GLLB-SC run on In3GaP4 (Cm) finished: theoretical minimum vertical band gap = 1.357 eV; vs experiment: In0.75Ga0.25P (P63mc): band gap = 1.6 eV (nanostructure, 10 K, photoluminescence assigned to band-to-band emission)
DFT-r2SCAN run on 3C-SiC (F-43m), -1% uniaxial strain along [001] finished: theoretical minimum vertical band gap = 5.051 eV; vs experiment: unstrained SiC (3C, F-43m): smallest direct gap = 6.0 eV (298 K)
DFT-r2SCAN run on cadmium tin zinc oxide CdSn2ZnO4 (Pmm2) finished: theoretical minimum vertical band gap = 1.510 eV
r²SCAN+D3(BJ) run on Rb2CaH2Cl2 (P4/mmm) finished: theoretical minimum vertical band gap = 4.206 eV
HSE06@PBE run on SrCaSTe (R3m), -2% uniaxial strain along [0001] finished: theoretical minimum vertical band gap = 3.282 eV
DFT-PBE run on cadmium zinc telluride Cd3ZnTe4 (P3m1) finished: theoretical minimum vertical band gap = 0.584 eV
mBJ run on scandium aluminum nitride ScAl2N3 (Immm) finished: theoretical minimum vertical band gap = 3.220 eV
PBEsol+U run on α-bismuth ferrite finished: theoretical minimum vertical band gap = 2.500 eV
RPBE run on GaAl2BN4 (Pm) finished: theoretical minimum vertical band gap = 3.217 eV
rVV10 run on α-tin monosulfide (Pnma), +1.2% (100) biaxial strain finished: theoretical minimum vertical band gap = 1.123 eV; vs experiment: unstrained SnS (alpha-SnS, orthorhombic Pnma): smallest direct gap = 1.3 eV (single crystal, 300 K, spectroscopic ellipsometry)
HSE06@PBE run on Sn3SiO8 (Cmmm), +1% uniaxial strain along [001] finished: theoretical minimum vertical band gap = 2.660 eV
DFT-PBE run on BaPbZr2O6 (Pmm2) finished: theoretical minimum vertical band gap = 3.542 eV